[r²SCAN] iridium nickel boride (IrNi3B2) in C2/m, (100) facet, 11.3 Å film: work function = 5.12 eV
[rev-vdW-DF2] Cu2GeS3 in Imm2, rhodium-for-germanium substitution (Rh_Ge), 1 in 5: electronic density of states near the Fermi level (within about 0.4 eV) = 0.256 states/eV per atom
[GGA-PBEsol] Mg-Y-Au compound MgYAu2 in P63/mmc, (10-10) facet, 12.0 Å film (remark: doubtful): electronic density of states near the Fermi level (within about 0.2 eV) = 0.563 states/eV per atom
[r2SCAN+D4] silver copper aluminum telluride (AgCuAl2Te4) in I-4, bismuth-for-tellurium substitution (Bi_Te), 1 in 16: substitution energy = 1.80 eV
[HISS] ordered Ga0.2Al0.8N(001) surface in Immm, 7.2 Å film: theoretical lowest direct bandgap = 2.409 eV
[HSE06] Ba2SiTeS3 in Cc: theoretical bandgap = 3.59 eV
[HSE06] Ti12Sn3Pb in Imm2 (remark: doubtful: it includes the strain energy of another functional's geometry): formation energy per atom = -0.26 eV per atom
[r²SCAN] cadmium mercury sulfide (Cd2HgS3) in P3m1, (11-20) facet, 6.2 Å film: electron affinity χ = 4.22 eV
[r²SCAN] ordered ScTe0.5Se0.5 in R3m: a-axis lattice constant = 3.899 Å, unit cell dimension c = 20.67 Å
[GGA-PBEsol] Zr3TaC2N2 in R-3m: electronic density of states near the Fermi level (within about 0.4 eV) = 0.296 states/eV per atom
[r²SCAN] Sr-Ag-Zn compound Sr2AgZn in P4/mmm, neutral missing zinc atom (v_Zn), 32-atom cell, from the pure elements: E_f = 0.48 eV
[MACE-MPA-0 (machine-learned potential)] zirconium nickel germanide (ZrNi3Ge2) in P63/mmc, neutral missing nickel atom (v_Ni) (7-fold site), 36-atom cell, from the pure elements: E_f = 0.91 eV
[HSE06] La-Pt-Al compound LaPt3Al2 in Cmcm: electronic density of states near the Fermi level (within about 0.4 eV) = 0.387 states/eV per atom
[GGA-PBEsol] Nb-Mo-Rh compound Nb6Mo5Rh in C2/m, neutral missing niobium atom (v_Nb) (next to 6 Mo and 2 Rh), 24-atom cell: electronic density of states near the Fermi level (within about 0.4 eV) = 0.788 states/eV per atom
[PET-OMat-S (machine-learned potential)] normal spinel NiAl2O4: bulk modulus K = 186 GPa
[LDA] GeO, sulfur-for-oxygen substitution (S_O) in a sheet, 1 in 16 (remark: doubtful): ionization potential (IP) = 5.78 eV
[HSE06] ZnCN2 in R-3m, (11-20) surface, 9.7 Å film: theoretical lowest direct bandgap = 3.604 eV
[PET-OMat-S+D3(BJ) (machine-learned potential)] ZrSn4S4Se6 in P3m1, Sb substituting for Se (site 4 of 6), 1 in 18: substitution energy = 1.49 eV
[N12] Ag-Zn-Al compound Ag3Zn3Al in P63/m: electronic density of states near the Fermi level (within about 0.4 eV) = 0.240 states/eV per atom
[r2SCAN+rVV10] Ti-W-Mn compound TiW2Mn in F-43m, chromium-for-manganese substitution (Cr_Mn), 1 in 8: electronic density of states near the Fermi level (within about 0.4 eV) = 0.672 states/eV per atom
[HSE06] lead cadmium sulfide (PbCd5S6) in Pm, neutral sulfur interstitial (S_i), 24-atom cell: theoretical width of the largest electronic gap close to EF = 1.665 eV, theoretical E_LUMO − E_HOMO = 1.665 eV
[r2SCAN+SOC] magnesium rhodium silicide (MgRhSi2) in Cmcm, neutral missing silicon atom (v_Si), 32-atom cell, from the pure elements (remark: doubtful: it includes the strain energy of another functional's geometry): E_f = 1.31 eV
[HSE06] cadmium arsenide (CdAs2) in I4122, zinc-for-cadmium substitution (Zn_Cd), 1 in 8: theoretical width of the largest electronic gap close to EF = 0.939 eV, theoretical E_LUMO − E_HOMO = 0.939 eV; vs experiment: undoped CdAs2 (I4122): band gap 0.99 eV (300 K, optical absorption)
[r²SCAN] Al2In2SbTe3 in Imm2 (remark: doubtful: the cell and its end members may not have kept one structure): alloy formation enthalpy from the I4/mmm parent compounds In4SbTe3 and Al4SbTe3 = 17.37 meV atom⁻¹
[r2SCAN+D3(BJ)-ATM] Y2O2BrI in P4mm: electron band mass = 1.79 m_e
[GGA-PBEsol] Hf-Ti-Al compound HfTi2Al4 in I4/mmm, (101) facet, 4.1 Å film: surface energy γ = 1.91 J m-2
[r2SCAN+D3(BJ)] Ti6NO(10-10) surface in P-31c, 8.9 Å film: theoretical bandgap = 0.00 eV
[PET-OMat-S (machine-learned potential)] scandium zirconium phosphide (Sc5ZrP6) in C2/m, (010) facet, 5.6 Å film: surface energy γ = 1.58 J m-2
[rev-vdW-DF2] magnesium scandium selenide (Mg4ScSe5) in I4/mmm, (110) facet, 10.8 Å film (remark: doubtful: it includes the strain energy of another functional's geometry): surface energy γ = 0.52 J m-2
[r²SCAN] ordered Ta0.75Nb0.25W2 in Cm: mean atomic volume = 16.5 Å^3/atom
[r²SCAN] SrLa2Ag in P4mm, (110) surface, 8.0 Å film: work function = 2.66 eV
[LDA] ordered GeSn0.5Si0.5C3 in Cm (remark: doubtful: it includes the strain energy of another functional's geometry): formation energy per atom = 0.79 eV per atom